Calculated properties

* K₂SnF₆ (potassium tin fluoride) (space group P-3m1): DFT-PBEsol cell volume per atom 15.4 A^3/atom
* Hf-Fe-Pd compound HfFePd₆ (space group P4/mmm), on the lattice of HfTiPd6: hybrid DFT (HSE06) theoretical bandgap energy 0.00 eV
* Os-Rh compound Os₄Rh₅ (space group I4/mmm), on the lattice of Os4Pt5: PET-OMat-S (machine-learned potential) polycrystalline shear modulus in the Voigt-Reuss-Hill approximation 135.9 GPa, E_VRH 339.1 GPa, elastic stiffness coefficient c11 402.0 GPa, elastic stiffness coefficient c12 104.8 GPa, elastic stiffness coefficient c13 158.7 GPa, elastic stiffness coefficient c33 368.6 GPa
* Ba-Pt-Cu-Sn compound Ba₂Pt₃CuSn₄ (space group P-4m2): r2SCAN+D3(BJ)+SOC cell volume per atom 23.6 A^3/atom
* MnCoGe (manganese cobalt germanide) (space group P6₃/mmc): DFT (r2SCAN) net magnetization 1.36 μ_B/atom [observed: saturation moment per atom 0.9267 μB (hexagonal Ni2In-type, literature measurement)]
* Mg-Sc-Ni compound Mg₄Sc₅Ni (space group P4/mmm), -1% uniaxial strain along [001]: hybrid DFT (HSE06) cell volume per atom 21.9 A^3/atom
* Mg-Hf-Ti-Ni compound MgHf₄TiNi₆ (space group Imm2), -1% biaxial strain in the (001) plane: DFT (r2SCAN) maximum distance from Ni to its first-shell neighbors 3.151 Å, perpendicular strain ε⊥ along the (001) normal 1.206 %
* CdHfN2 (space group I41/amd): DFT (r2SCAN) me* 0.23 m_e
* CuBiTe₂ (copper bismuth telluride) (space group I-42d): DFT-PBEsol cell volume per atom 32.9 A^3/atom
* AlTeF (space group P-1): HSE06+D3(BJ) theoretical Eg (direct) 2.988 eV
* Bi2O3 (space group P-421c): DFT-PBEsol me* 0.29 m_e
* MgPdBN (space group P4/nmm): DFT-PBEsol E_form -0.63 eV atom⁻¹
* hexagonal WO₃ (space group P6/mmm), +1% biaxial strain in the (11-20) plane: LAK (remark: doubtful) hole effective mass (harmonic mean over directions) 1.830 m_e
* HfSiC₂ (space group P6₃mc): SCAN hole effective mass (harmonic mean over directions) 0.484 m_e
* MnSnSe₄ (manganese tin selenide) (space group P2/m), spins parallel: HISS maximum spin magnetic moment on a single atom 3.952 Bohr magnetons
* Ni₃Sb₂ (nickel antimonide) (space group Ibam), -1% biaxial strain in the (001) plane: SevenNet-0 (machine-learned potential) cell volume per atom 16.0 A^3/atom
* BiSbTe₃, isolated sheet, +1% uniaxial strain along a shortest lattice vector: HSEsol CBM depth below vacuum 4.39 eV
* Mn₂AlB₂ MAB phase: DFT-PBEsol cell volume per atom 8.8 A^3/atom [observed: volume 9.35 Å³/atom (diffraction)]
* Pd-Sn compound Pd₂Sn₃ (space group P-3m1): hybrid DFT (HSE06) (remark: doubtful: it includes the strain energy of another functional's geometry) E_form -0.42 eV atom⁻¹
* Ga3O (space group P6322): SCAN theoretical bandgap energy 0.00 eV
* SrCaMgH₆ (strontium calcium magnesium hydride) (space group P3m1): DFT-PBEsol elastic stiffness coefficient c13 29.04 GPa, elastic stiffness coefficient c33 101.2 GPa, elastic stiffness coefficient c44 43.67 GPa, ν (Hill average) 0.181, speed of sound (longitudinal, polycrystalline) 6.295 km s⁻¹, transverse wave speed cT in a polycrystalline solid 3.929 km s⁻¹
* Ba₃Cr₂O₈ (barium chromium oxide) (space group R-3m): hybrid DFT (HSE06) (remark: doubtful: the run may have ended in a false, metastable or unconverged electronic or spin state) theoretical bandgap energy 0.00 eV
* TaTi₂C (tantalum titanium carbide) (space group Cmmm), on the lattice of HfTi2C: WC mean density of states in a window of roughly ±0.2 eV centred on EF 0.749 states/eV per atom, average vF 2.555 10⁵ m/s
* V2Fe3Sn3 (space group Pmmm), on the lattice of Mn2Fe3Sn3: DFT-PBEsol theoretical bandgap energy 0.00 eV
* Rh3NiAl4 (space group P4/mmm): MS1 E_form -1.08 eV atom⁻¹
* SeO2 (space group Pmc21), +2% biaxial strain in the (010) plane: DFT (LDA) hole effective mass (harmonic mean over directions) 2.017 m_e, ΔE vs. the undeformed cell 2.145 meV atom⁻¹, average in-plane normal stress (+ tensile, − compressive) 1.451 GPa
* SiCl₃ (space group R-3): PBEsol+D3 me* 1.37 m_e
* ZnInSiN₃ (space group Cc): PET-OMAD-S (machine-learned potential) E_form -0.60 eV atom⁻¹
* Nb-Ru-Zn compound NbRu₂Zn (space group Fm-3m): DFT-PBEsol E_form -0.24 eV atom⁻¹
* U₃O₈ (uranium oxide) (space group Cmmm), +0.75% biaxial strain in the (010) plane: PBEsol+SOC (remark: doubtful) net magnetization 0.10 μ_B/atom
* L12 NbRu3 (space group Pm-3m), +2.4% uniaxial strain along [110]: DFT-PBEsol theoretical bandgap energy 0.00 eV [observed: unstrained NbRu3 (phase not stated): band gap 0 eV (a metal, no gap)]
* Cs₂LiCoF₆ (cesium lithium cobalt fluoride) (space group P-3m1): PBEsol+DMFT largest lasting magnetic moment of any d shell in the paramagnetic regime 3.813 Bohr magnetons, instantaneous d-shell moment (maximum over sites) 3.834 Bohr magnetons